First-principles data

At the optB88-vdW level, tetragonal Bi2AuCuSr4 (space group P4/mmm) shows a stiffness matrix element C44 of 16.30 GPa, a Poisson's ratio (Voigt–Reuss–Hill average) of 0.257, a longitudinal sound velocity v_l (polycrystalline) of 3.087 km s⁻¹, a transverse wave speed c_T in a polycrystalline solid of 1.766 km s⁻¹ and a θ_D from elastic constants of 185.1 K.
According to rev-vdW-DF2, monoclinic Pt2SnHfSe8 (space group P2/m) (biaxially strained by -1.5% in the (001) plane) has a computed direct gap E_g,dir of 0.672 eV.
According to PET-OMat-S (machine-learned potential), CsRbCu2H4 (space group F-43m) has a G_Hill of 18.01 GPa, an isotropic Young's modulus in the Voigt–Reuss–Hill (VRH) scheme of 46.03 GPa, a stiffness matrix element C11 of 43.85 GPa, a stiffness matrix element C12 of 29.85 GPa, a stiffness matrix element C44 of 33.22 GPa and a Poisson's ratio (Voigt–Reuss–Hill average) of 0.278.
According to rVV10, Zr2SnS2Se4 (space group P3m1) has a bulk elastic modulus of 36 GPa.
According to mBEEF, Mo2W2S5Te3 (space group P3m1) (remark: doubtful: it includes the strain energy of another functional's geometry) has a ΔE_f of -0.52 eV per atom.
According to PBEsol, hexagonal Fe5Sc (space group P6/mmm) has a net spin moment of 1.42 μB/atom.
At the HSEsol level, monoclinic Sr2Ge3Se8 (space group C2/m) (4 GPa) shows a computed energy gap of 0.35 eV.
At the r2SCAN level, scheelite lutetium niobate (space group I4_1/a) (biaxially strained by +2.4% in the (001) plane) (remark: doubtful: two programs disagree under PBEsol) shows a strain-induced change in total energy of 13.70 meV per atom.
According to PBEsol, tetragonal BiZnRb (space group P4/nmm) has a stiffness matrix element C44 of 7.67 GPa, a Poisson's ratio (Voigt–Reuss–Hill average) of 0.274, a longitudinal sound velocity v_l (polycrystalline) of 2.301 km s⁻¹, a transverse wave speed c_T in a polycrystalline solid of 1.284 km s⁻¹ and a θ_D from elastic constants of 133.8 K.
According to GFN1-xTB (tight binding), trigonal Mo2TiS8 (space group P-3m1) (remark: without LO-TO splitting) has a maximum zone-center phonon frequency (no LO-TO splitting) of 532 cm-1.
According to r²SCAN+D3(BJ), ScICl (space group P-1) (remark: doubtful: it includes the strain energy of another functional's geometry) has a ΔE_f of -1.86 eV per atom.
According to r2SCAN, Ag5Au3 (space group P4/mmm) has a volume per atom of 17.4 Å^3/atom.
According to r2SCAN, monoclinic Bi2Ba3P4 (space group C2/c) has a density of 5.350 g/cm3, a ⟨d_NN⟩ of 2.814 Å, a cell parameter a of 14.07 Å, a unit cell dimension b of 12.44 Å, a unit-cell edge length c of 6.768 Å and an angle between the a and c axes of the conventional cell of 90.63 degrees.
According to BEEF-vdW, tetragonal RhTa (space group P4/mmm) has a θ_D from elastic constants of 317.7 K.
At the HSE06 level, orthorhombic Al5N3PAs (space group Imm2) shows a computed energy gap of 0.52 eV.
At the PET-OMAD-S+D3(BJ) (machine-learned potential) level, triclinic C12H12N2Te2 (space group P-1) (3 GPa) shows a volume per atom of 9.1 Å^3/atom. In the lab, C12H12N2Te2 (P-1) at ambient pressure shows a volume of 11.63 Å³/atom (93 K, diffraction).